DFT-PBEsol run on SrPbTi₂O₆ in Pmm2, -1.5% equibiaxial strain in (010) finished: calculated smallest direct gap = 2.096 eV
DFT-r2SCAN run on Cs₂SnBrI₅ in I4mm finished: calculated smallest direct gap = 0.348 eV; vs experiment: Cs2SnBrI5 (alloy, Fm-3m): optical gap 1.38 eV (film, UV-vis-NIR absorption edge)
HSE06@PBE run on NaNbN₂ in R-3m, +3% equibiaxial strain in (0001) finished: calculated smallest direct gap = 2.474 eV
HSEsol run on ordered In₀.₇₅Ga₀.₂₅Te₀.₅Se₀.₅ in F222 finished: calculated smallest direct gap = 0.403 eV
revPBE+D3 run on sinoite (Si₂N₂O), P = 5 GPa finished: calculated smallest direct gap = 5.724 eV
DFT (LDA) run on ordered Zr₀.₅Hf₀.₅Se₂ in Pmmn (remark: doubtful: the gap is so narrow that the bands may be crossed or inverted) finished: calculated smallest direct gap = 0.080 eV
HSE06+D3(BJ) run on M-YTaO₄ finished: calculated smallest direct gap = 5.858 eV; vs experiment: band gap 5.0 eV (transmittance)
HSE06@PBE run on ZnGa2S4 in I-4, on the lattice of ZnGa2Se4 finished: calculated smallest direct gap = 2.919 eV
revPBE run on fluorite HfO₂ finished: calculated smallest direct gap = 3.809 eV; vs experiment: HfO2 (phase not stated): smallest direct gap 5.9 eV
revPBE run on PbBF₄I in F-43m finished: calculated smallest direct gap = 2.758 eV
DFT (LDA) run on Li₄PbSe₂I₂ in P4/mmm, +2.4% uniaxial deformation along [100] finished: calculated smallest direct gap = 0.671 eV
DFT-PBEsol run on In2GaSe2S, sheet, +1.5% uniaxial strain along a shortest lattice vector finished: calculated smallest direct gap = 1.526 eV
GW (G0W0@PBEsol) run on Li2SnWO6 in P4/m finished: calculated smallest direct gap = 3.963 eV
DFT-PBEsol run on YLuAl2O6 in R3 finished: calculated smallest direct gap = 4.218 eV
GW (G0W0@PBE) run on AuInCl₄ in C2/m, P = 2 GPa finished: calculated smallest direct gap = 2.547 eV
WC run on ordered Na₀.₅Li₀.₅S in P3m1, -0.75% equibiaxial strain in (0001) finished: calculated smallest direct gap = 1.071 eV
SCAN run on SrZrO3 in R3m, on the lattice of SrTiO3 finished: calculated smallest direct gap = 4.443 eV
mBJ run on TiSi₂O₆ in C222, -0.75% equibiaxial strain in (100) finished: calculated smallest direct gap = 5.163 eV
DFT-PBE run on ScAlIn₂O₆ in R3, -3% uniaxial deformation along [0001] finished: calculated smallest direct gap = 2.356 eV
r2SCAN+rVV10 run on CuGaSSe in Cc finished: calculated smallest direct gap = 0.675 eV; vs experiment: CuGaSSe (I-42d): band gap 2.08 eV (experimental value quoted from Samanta)
PBEsol+SOC run on K₂PdC₂ in P-3m1 finished: calculated smallest direct gap = 1.303 eV; vs experiment: smallest direct gap 2.55 eV (powder, diffuse reflectance)
PBE0@PBE run on AuHO₂, two-dimensional structure, uniaxial ε = +0.75% along the shortest lattice translation finished: calculated smallest direct gap = 4.174 eV
HSEsol run on calcite-type ScBO₃ in R-3c, under +1.2% shear between [0001] and [1-100] finished: calculated smallest direct gap = 6.314 eV
PBE+D3 run on In2GaAlO6 in R3 finished: calculated smallest direct gap = 2.041 eV
HSE06@PBE run on LiICl2 in R-3m, at 1.5 GPa finished: calculated smallest direct gap = 2.915 eV
GLLB-SC run on BaAl₂ZrO₆ in R32, P = 4 GPa finished: calculated smallest direct gap = 5.600 eV
DFT-PBE run on Li₂SbNbO₆ in R-3 finished: calculated smallest direct gap = 3.199 eV
HSE06@PBE run on MgZn3S4 in Pmm2, +1% biaxial strain in the (001) plane finished: calculated smallest direct gap = 3.299 eV; vs experiment: Zn0.75Mg0.25S (alloy, P63mc): band gap 3.95 eV (film, 300 K, optical transmission)
BLYP+D3(BJ) run on α-Mg₃Sb₂ finished: calculated smallest direct gap = 1.482 eV
rev-vdW-DF2 run on WMoS2Te2 in P3m1 finished: calculated smallest direct gap = 1.262 eV
PBE+D3(BJ) run on Ca2H2ClBr in P4mm, -3% biaxial strain in the (001) plane, other dimensions held finished: calculated smallest direct gap = 3.910 eV
DFT-HSE06 run on ordered Sc₀.₂₅Ga₀.₂₅Al₀.₅N in Cm finished: calculated smallest direct gap = 4.386 eV